Simulation summary

At the PET-OMat-S (machine-learned potential) level, rhombohedral Y2ScInN4 (space group R3m) (-3% isotropic strain within the (0001) plane) shows an energy relative to the unstrained cell of 29.57 meV/atom and a mean in-plane stress, positive in tension of -12.30 GPa.

At the SCAN level, rhombohedral Pb8S6SeTe (space group R-3m) (uniaxially strained by -0.5% along [0001]) (remark: doubtful) shows a hole mass (harmonic mean over directions) of 0.138 m_e.

At the r2SCAN+D3(BJ)-ATM level, monoclinic Mg5CdO6 (space group Cm) (remark: doubtful: it includes the strain energy of another functional's geometry) shows a formation energy of -2.61 eV/atom.

In experiments on Si (Fd-3m), the smallest direct gap is 3.5 eV (298 K, at zone centre). According to HSE06 hybrid DFT, c-Si has a calculated smallest direct gap of 3.339 eV.

According to PET-OMat-S (machine-learned potential), orthorhombic SrVP2 (space group Cmce) has a lowest optical phonon at the zone centre (negative if imaginary) of -35.18 cm⁻¹.

At the GGA-PBEsol level, orthorhombic Sr2Zr2P3Cl3 (space group Amm2) (under 2 GPa pressure) shows a density of states within about 0.2 eV of the Fermi level of 0.107 states/eV per atom.

At the GGA-PBEsol level, a two-dimensional crystal of CoFePBr (at the lattice parameters of MnFePBr) (remark: doubtful) shows a work function of 5.47 eV.

At the rSCAN level, tetragonal SrRuO3 (space group I4/mcm) (remark: doubtful: it includes the strain energy of another functional's geometry) shows a formation energy of -2.07 eV/atom.

Experiment gives CoFe2O4 (Fd-3m) a saturation moment per atom of 0.529 μB (spinel). At the GGA-PBEsol level, spinel CoFe2O4 shows a magnetic moment of 0.53 μB/atom.

In experiments on GdPd (Cmcm), the volume is 22.41 Å³/atom (diffraction). At the PET-OMat-S (machine-learned potential) level, orthorhombic GdPd (space group Cmcm) shows a volume of 23.4 Å³/atom.

At the GGA-PBEsol level, rhombohedral Mo2Si5C7 (space group R3m) (+2% isotropic strain within the (0001) plane) shows a volume of 11.3 Å³/atom.

At the DFT-LDA level, orthorhombic Ga2AlP3 (space group Imm2) shows a volume of 19.8 Å³/atom.

At the GGA-PBEsol level, orthorhombic HfZrO4 (space group Pmmn) (+1% isotropic strain within the (001) plane) shows a lattice constant a of 3.605 Å, a lattice constant b of 3.605 Å, a lattice constant c of 10.27 Å, a density of 8.307 g/cm³, a mean distance to the nearest neighbour of 2.076 Å and a shortest distance from Zr to its first shell of neighbours of 2.081 Å.

According to GGA-PBEsol, hexagonal KAs4O6I (space group P6/mmm) (under biaxial strain of +1.5% in the (0001) plane, other dimensions fixed) has an electron effective mass of 0.36 m_e.

At the PBE+D3(BJ) level, hexagonal SbB5N6 (space group P-6m2) shows a density of 3.056 g/cm³, a mean distance to the nearest neighbour of 1.641 Å, a lattice constant a of 2.843 Å, a lattice constant c of 20.17 Å and a mean distance from the Sb site to its 3 nearest neighbours of 1.641 Å.

According to GGA-PBE, tetragonal PrMn4Co8 (space group I4/mmm) has a lattice constant a of 8.452 Å and a lattice constant c of 4.548 Å.

At the GGA-PBE level, trigonal Hg2ZnSTe2 (space group P3m1) (at the lattice parameters of Cd2ZnSTe2) shows a bulk modulus of 42 GPa.

According to r2SCAN meta-GGA, NaCrO2 (space group C2/m) (+1.5% uniaxial strain along [001]) has an electron effective mass of 1.16 m_e.

At the AM05 level, BaSi2 (space group P6/mmm) shows a density of states within about 0.2 eV of the Fermi level of 0.587 states/eV per atom.

At the PBE0@PBE level, NaAgO (space group I4/mmm) (started as I4/mmm) shows a calculated band gap of 3.14 eV.

Experimentally, GaAs (F-43m) has a volume of 22.59 Å³/atom (diffraction). According to GGA-PBEsol, wurtzite GaAs has a volume of 22.7 Å³/atom.

According to PET-OMat-S (machine-learned potential), Co3Ni2Si10 (space group R-3m) (-2% uniaxial strain along [1-100]) has an energy relative to the unstrained cell of 2.730 meV/atom and a uniaxial stress, positive in tension of -3.387 GPa.

According to DFT-LDA, TiSTe (space group P63mc) has a formation energy of -0.99 eV/atom.

At the PET-OMAD-S+D3(BJ) (machine-learned potential) level, CsRbBa2Cl6 (space group P4/mmm) shows a lowest optical phonon at the zone centre (negative if imaginary) of -49.93 cm⁻¹.

According to PBE+D3(BJ), trigonal Cd4S3Se (space group P3m1) (-1.5% isotropic strain within the (0001) plane) has a volume of 25.4 Å³/atom.

At the HSE06@PBE level, TlAlO2 (space group Fd-3m) shows a calculated band gap of 3.56 eV.

At the GGA-PBEsol level, orthorhombic SnSiO4 (space group Cmmm) (under biaxial strain of -1.5% in the (001) plane, other dimensions fixed) shows a mean distance to the nearest neighbour of 1.825 Å, a shortest distance from Si to its first shell of neighbours of 1.741 Å and a longest distance from Si to its first shell of neighbours of 1.861 Å.

According to BLYP, a two-dimensional crystal of BiTeI (+1% in-plane biaxial strain) has an energy relative to the unstrained cell of 1.311 meV/atom and a mean in-plane stress, positive in tension of 0.313 N/m.

According to GGA-PBE, monoclinic TiNbNi2Si4 (space group P2/m) has a density of states within about 0.2 eV of the Fermi level of 0.548 states/eV per atom.

At the HSE06@PBE level, monoclinic Y2GeSiO7 (space group C2/m) (uniaxially strained by -3% along [100]) shows a calculated band gap of 6.26 eV.

According to GGA-PBEsol, monoclinic Ge2STe (space group Cm) (uniaxially strained by -3% along [010]) has a lattice constant a of 7.177 Å, a lattice constant b of 3.862 Å, a lattice constant c of 6.851 Å, a density of 5.613 g/cm³, a mean distance to the nearest neighbour of 2.594 Å and a shortest distance from Ge to its first shell of neighbours of 2.528 Å.

At the WC level, Na3NbO8 (space group I-42m) shows a calculated band gap of 2.76 eV.